GeFBr (Pmn2$_1$) was studied in r²SCAN+rVV10, where its mass density equals 4.406 g/cm^3, its average distance from each atom to its closest neighbor equals 2.116 Å, its a equals 3.872 Å, its b equals 7.883 Å, its length of lattice vector c equals 4.236 Å and its F-site bond distance averaged over the first neighbor shell equals 1.844 Å. Cu2TiBr6 (R-3) was studied in DFT (PBEsol) (remark: doubtful), where its CBM effective mass equals 1.93 m_e. Within HSEsol, the strontium calcium oxide SrCaO$_2$ (I4$_1$/amd) (-3% [110] uniaxial strain) is found to have a computed E$_g$ of 4.88 eV. K$_5$AuI$_2$Br$_2$ (Cm) was studied in DFT (PBEsol), where its formation enthalpy equals -1.39 eV atom⁻¹. Within HSE12s, 3R-NbSe2 (R3m) (-1% uniaxial strain along [11-20]) is found to have a computed E$_g$ of 0.00 eV. Experiment gives unstrained NbSe2 (P63/mmc) a band gap of 0 eV (a metal, no gap). MgLiAgTiSe$_4$ (I$\bar{4}$) was studied in r2SCAN meta-GGA, where its mass density equals 4.109 g/cm^3, its average distance from each atom to its closest neighbor equals 2.474 Å, its a equals 5.978 Å, its length of lattice vector c equals 11.37 Å, its avg. distance from Ag to its 4 NNs equals 2.671 Å and its avg. distance from Li to its 4 NNs equals 2.560 Å. GaAl2N3 (P3m1) (+2% biaxial strain in the (0001) plane) was studied in mBJ, where its computed E$_g$ equals 3.89 eV. When GaAl2N3 (alloy, P63mc) is measured, the band gap is 4.87 eV (film, optical transmittance and reflectance). RuCu$_8$ intermetallic (I4/mmm) was studied in r2SCAN meta-GGA, where its D(E) averaged from about 0.2 eV below to about 0.2 eV above E$_F$ equals 0.639 states/eV per atom. the iridium indium oxide IrInO$_4$ (I4$_1$md) was studied in DFT (PBEsol), where its atomic volume equals 11.7 Å^3/atom. Within HLE17, the magnesium niobium oxide MgNb$_2$O$_6$ (C2/m) (remark: doubtful) is found to have a CBM effective mass of 1.73 m_e. Within SevenNet-0 (machine-learned potential), Y$_2$ZnGeO$_6$ (R$\bar{3}$) is found to have a bulk modulus of 137 GPa. Within PET-MAD-S 1.6 (machine-learned potential), In$_4$AsN$_2$P (Cm) is found to have a formation enthalpy of -0.07 eV atom⁻¹. Within r2SCAN meta-GGA, the indium aluminum antimonide In$_2$Al$_3$Sb$_5$ (Imm2) is found to have an atomic volume of 31.6 Å^3/atom. Within N12, geikielite (MgTiO$_3$) (-3.6% [1$\bar{1}$00] uniaxial strain) is found to have a mean electronic dielectric constant ε$_∞$ of 4.670 and a mean long-wavelength refractive index of 2.161. Measurements on unstrained MgTiO3 (geikielite (hexagonal), R-3) find a refractive index of 2.19 (mean index). Within SOGGA, BiSb$_3$S$_4$O$_4$ (Amm2) is found to have a D(E) averaged from about 0.4 eV below to about 0.4 eV above E$_F$ of 0.107 states/eV per atom. Within DFT (PBEsol), the molybdenum tantalum oxide MoTaO$_4$ (P$\bar{4}$2$_1$m) is found to have a computed E$_g$ of 0.00 eV. the iron sulfide FeS (P4/nmm) was studied in rVV10 (remark: without LO-TO splitting), where its maximum zone-center phonon frequency (no LO-TO splitting) equals 390 cm⁻¹. Within HSE06 hybrid DFT, MoSi2-type Au$_2$Al (+3% biaxial strain parallel to (110)) is found to have a computed E$_g$ of 0.00 eV. Experimentally, unstrained Au2Al (phase not stated) has a band gap of 0 eV (metallic, no gap). the yttrium cobalt silicide YCoSi (P4/nmm) was studied in WC, where its net magnetic moment μ equals 0.00 μ_B/atom. the potassium niobium sulfide KNbS$_3$ (Amm2) was studied in RPA@r²SCAN (remark: doubtful: it includes the strain energy of another functional's geometry), where its formation enthalpy equals -1.18 eV atom⁻¹. Cu$_2$GeS$_2$Te (Imm2) (at a pressure of 12 GPa) was studied in DFT (PBEsol), where its atomic volume equals 18.1 Å^3/atom. Within optB86b-vdW, the calcium titanium nickel arsenide CaTiNiAs$_2$ (I$\bar{4}$m2) is found to have an atomic volume of 18.7 Å^3/atom. Within r2SCAN meta-GGA, InGa$_3$P$_2$As$_2$ (P3m1) is found to have a formation enthalpy of -0.41 eV atom⁻¹. the lead zinc mercury sulfide PbZnHg$_2$S$_4$ (I$\bar{4}$2m) was studied in PET-MAD-S 1.6 (machine-learned potential), where its formation enthalpy equals -0.46 eV atom⁻¹.